Computed values

Experimentally, the (0001) surface of Zn (P63/mmc) has a work function of 4.4 eV (single crystal, (0001) face, photoemission). We ran GGA-PBEsol on the hcp Zn (0001) surface (film thickness 11.6 Å) and found that its work function is 4.27 eV.
When the ZrMoN2 (11-20) surface [P-6m2, hexagonal] (film thickness 4.5 Å) is calculated with rev-vdW-DF2, the work function is 3.74 eV.
We ran GGA-PBE on a (001) slab of In (~9 Å thick, outermost In replaced by Au) and found that its work function is 4.19 eV.
When a sheet of Hf3TaS3Se5 [Pm] (2 layers) is calculated with MS2, the work function is 5.23 eV.
When a freestanding sheet of WMoO6 [Amm2, orthorhombic] (1 layer thick) is calculated with LDA (remark: doubtful), the work function is 8.33 eV.
When the Ni2GeSi (0 1 0) surface [Pmc21, orthorhombic] (film thickness 17.2 Å) is calculated with GGA-PBE, the work function is 4.36 eV.
We ran rVV10 on the TiCr2Si6 (0 0 1) surface [C222, orthorhombic] (film thickness 6.3 Å) (remark: doubtful) and found that its work function is 4.50 eV.
In experiments on Ru (hexagonal close packed, P63/mmc), the work function is 4.71 eV. When the (111) surface of Ru [Fm-3m] (11.0 Å film) is calculated with GGA-PBE, the work function is 4.92 eV.
We ran r²SCAN on the (100) surface of TaNbN2 [Imm2] (8.9 Å film) and found that its work function is 4.38 eV.
When a freestanding sheet of HfSeTe [P3m1, trigonal] (1 layer thick) is calculated with LDA, the work function is 5.03 eV.
When the NaLi6Sc (10-10) surface [R-3m, rhombohedral] (film thickness 7.2 Å) is calculated with RPBE, the work function is 2.05 eV.
We ran GGA-PBEsol on a (001) slab of NiSi (~11 Å thick, outermost Ni replaced by Pt) and found that its work function is 4.65 eV.